DFT results

crystal; symmetry; case; experimental value; functional; result
CsCl-type AlFe; -; under biaxial strain of -2% in the (110) plane; unstrained AlFe (Pm-3m): ordered moment 0 μB (for Fe); GGA-PBE; "electronic DOS in a window of about ±0.2 eV centered on the Fermi energy 1.032 states/eV per atom; mean Fermi velocity ⟨v_F⟩ 3.294 10⁵ m/s; spin polarization near the Fermi level -71.72 %; max. atomic spin moment m_s 0.720 μB"
GaBO₂S; Ima2; +2.4% shear deformation between [010] and [001]; -; r²SCAN; CBM effective mass 0.37 m_0